DFT (r2SCAN) run on Pd5Ni (P4/mmm) finished: lowest optical-branch frequency at the BZ center (negative for an imaginary mode) = 56.80 cm-1
DFT (PBEsol) run on MnGaF6 (R-3) finished: ΔH_f = -2.47 eV/atom
AK13 run on TiSi3C4 (P-4m2) finished: average ε_∞ = 8.501, polarization-averaged long-wavelength refractive index = 2.916
hybrid DFT (HSE06) run on PbZn3TeSe2S (Pm) finished: highest Γ-point phonon frequency of the simulation cell = 304.3 cm-1, ΔE_mix vs. Pm PbZn3TeSe3 and Pm PbZn3TeS3 = -9.157 meV/atom
PET-OMat-S (machine-learned potential) run on HfMn3CuZn (R3m) finished: ΔH_f = -0.06 eV/atom
DFT (r2SCAN) run on Ga2Sb (P63/mmc), +2.4% [0001] uniaxial strain finished: lowest optical-branch frequency at the BZ center (negative for an imaginary mode) = -74.84 cm-1
DFT-LDA run on Na2PbSe2O8 (R-3m) finished: average volume per atom = 13.0 Å³/atom
hybrid DFT (HSE06) run on LaCuMnGe2 (I-4m2) finished: N(E) within ~0.2 eV of E_F = 0.290 states/eV per atom, electron spin polarization in an energy window around E_F = -45.08 %, largest local spin magnetic moment μ_spin = 4.202 μB
DFT (r2SCAN) run on Ti2WSi6 (C222) finished: average volume per atom = 13.7 Å³/atom
DFT (PBEsol) run on LaSb2 (lanthanum diantimonide) (P21/c) finished: computed VBM–CBM gap = 0.00 eV; vs observed: LaSb2 (Cmce): band gap = 0 eV (a metal, no gap)
r2SCAN+D3(BJ) run on TiMoS3Te (P3m1), under an applied pressure of 4 GPa finished: lowest optical-branch frequency at the BZ center (negative for an imaginary mode) = 36.63 cm-1
r2SCAN+D3(BJ) run on YMgNS (R-3m) finished: ΔH_f = -1.45 eV/atom
PBEsol+D3(BJ) run on In4AsSb3 (Pmm2), (001)-plane biaxial strain: -1% finished: computed VBM–CBM gap = 0.00 eV
SevenNet-l3i5 (machine-learned potential) run on Ni3InSn2 (P6/mmm) finished: bulk modulus K = 110 GPa
r2SCAN+rVV10 run on Ge2SeTe (R3m), +1.5% [1-100] uniaxial strain finished: E(ε) − E(0) = 1.066 meV/atom, uniaxial normal stress (compression negative) = 0.850 GPa
DFT (r2SCAN) run on rhombohedral cesium germanium trichloride (R3m) (remark: without LO-TO splitting) finished: maximum zone-center phonon frequency (no LO-TO splitting) = 242 cm-1; vs observed: highest zone-centre phonon = 237 cm⁻¹ (powder, unpolarised Raman)
HSE06+D3 run on LaBrI2 (Cmcm), -3% biaxial strain in the (010) plane finished: computed VBM–CBM gap = 3.02 eV
hybrid DFT (HSE06) run on LaPdMnGe2 (I-4m2), (110)-plane biaxial strain: +2% finished: computed VBM–CBM gap = 0.00 eV
DFT (PBEsol) run on HfZrMoN2 (R3m) finished: N(E) within ~0.2 eV of E_F = 0.453 states/eV per atom, Voigt–Reuss–Hill shear modulus = 110.5 GPa, aggregate Young's modulus Y (VRH) = 289.0 GPa, elastic stiffness constant C11 = 434.1 GPa, elastic stiffness constant C12 = 117.2 GPa, elastic stiffness constant C13 = 185.8 GPa
DFT (PBEsol) run on MgLa2TiO6 (C2/m) finished: static relative permittivity = 37.1; vs observed: MgLa2TiO6 (P21/c): static permittivity = 27.6 (powder, microwave resonator)
DFT (r2SCAN) run on LaInS2 (R-3m) finished: effective mass of electrons = 0.27 m_e
HISS run on Ni3In2Ge (P6/mmm), keeping the Ni3In2Sn lattice finished: lowest optical-branch frequency at the BZ center (negative for an imaginary mode) = 42.34 cm-1
hybrid DFT (HSE06) run on Rb4AuI2Cl (P2/m) finished: computed VBM–CBM gap = 4.06 eV
DFT (r2SCAN) run on NbWO5 (Amm2) finished: N(E) within ~0.2 eV of E_F = 0.516 states/eV per atom
DFT (PBEsol) run on BaCu2In (R-3m), keeping the BaPt2In lattice (remark: doubtful) finished: bare c-axis plasma frequency ω_p,c = 3.063 eV, out-of-plane (c-axis) ρλ product = 22.75 10⁻¹⁶ Ω m²
r2SCAN+SOC run on NbW3 (Immm), at 8 GPa finished: N(E) within ~0.2 eV of E_F = 0.362 states/eV per atom, mean magnitude of the group velocity on the Fermi surface = 7.788 10⁵ m/s
MACE-MPA-0 (machine-learned potential) run on ScHfC2 (P63/mmc) finished: elastic stiffness constant C44 = 97.62 GPa, ν_H = 0.266, longitudinal wave velocity of the polycrystalline aggregate = 6.661 km/s, aggregate shear-wave velocity V_S = 3.759 km/s, Debye characteristic temperature from elastic data = 531.8 K
DFT (PBEsol) run on Sr3ZnO4 (I-42m) (remark: doubtful: the cell is unstable against strain in DFT) finished: elastic stiffness constant C11 = 204.0 GPa, elastic stiffness constant C12 = 75.56 GPa, elastic stiffness constant C13 = 51.26 GPa, elastic stiffness constant C33 = 55.11 GPa, elastic stiffness constant C44 = 10.94 GPa
DFT (PBEsol) run on Sr2MgZr3N6 (C2/m) (remark: doubtful) finished: effective mass of electrons = 0.28 m_e
DFT (PBEsol) run on HfCo2B2 (I4/mmm) finished: bulk modulus K = 267 GPa
SevenNet-0 (machine-learned potential) run on Mg3InN3 (P4/mmm) finished: Voigt–Reuss–Hill shear modulus = 42.94 GPa, aggregate Young's modulus Y (VRH) = 114.9 GPa, elastic stiffness constant C11 = 227.6 GPa, elastic stiffness constant C12 = 69.91 GPa, elastic stiffness constant C13 = 61.96 GPa, elastic stiffness constant C33 = 223.5 GPa
DFT-LDA run on LiScTe2 (R-3m) (remark: doubtful: the gap is so narrow that the bands may be inverted) finished: effective mass of electrons = 0.44 m_e